DFT results

Q: What does DFT-HSE06 give for RbPrO2 (R-3m) (remark: 4f levels left out)?
A: The theoretical band gap Eg is 4.77 eV.

Q: What does r²SCAN+U give for Y3CrO6 (R3)?
A: The theoretical band gap Eg is 3.71 eV.

Q: What does DFT-HSE06 give for β-MnS (F-43m)?
A: The theoretical band gap Eg is 3.36 eV.

Q: What does DFT-HSE06 give for MgZrF6 (P42/m)?
A: The theoretical band gap Eg is 8.49 eV.

Q: What does DFT-r2SCAN give for Sc3Zr3C2S4 (P-6m2)?
A: The theoretical band gap Eg is 0.00 eV.

Task: estimate the DFT-HSE06 result for BaCu2GeS4 (I-42m).
Answer: theoretical band gap Eg 1.95 eV
As measured, BaCu2GeS4 (trigonal) has a band gap of 2.47 eV.

Task: estimate the DFT-HSE06 result for LuIrS3 (Pnma).
Answer: theoretical band gap Eg 2.17 eV

Q: What does DFT-HSE06 give for CeHgAsN (P4/nmm)?
A: The theoretical band gap Eg is 0.46 eV.

Q: What does DFT-HSE06 give for La3BeCrS7 (P63)?
A: The theoretical band gap Eg is 2.16 eV.

Task: estimate the DFT-HSE06 result for Sr(IO3)2 (P-3c1).
Answer: theoretical band gap Eg 5.31 eV

Task: estimate the DFT-HSE06 result for LiMgAlF6 (P-31c).
Answer: theoretical band gap Eg 10.30 eV

Task: estimate the DFT-HSE06 result for KLuO2 (R-3m).
Answer: theoretical band gap Eg 5.38 eV

Task: estimate the DFT-HSE06 result for RbLuS2 (P63/mmc).
Answer: theoretical band gap Eg 3.28 eV
Experimentally, RbLuS2 (R-3m) has an optical gap of 4.0 eV (at room temperature, from photoluminescence excitation spectra, on an Eu-doped single crystal).

Task: estimate the DFT-HSE06 result for HfRuTe (F-43m).
Answer: theoretical band gap Eg 0.75 eV

Task: estimate the DFT-HSE06 result for CaIn2P2 (R-3m).
Answer: theoretical band gap Eg 1.08 eV

Q: What does DFT-r2SCAN give for Gd12Co4Cu3 (Immm)?
A: The theoretical band gap Eg is 0.00 eV.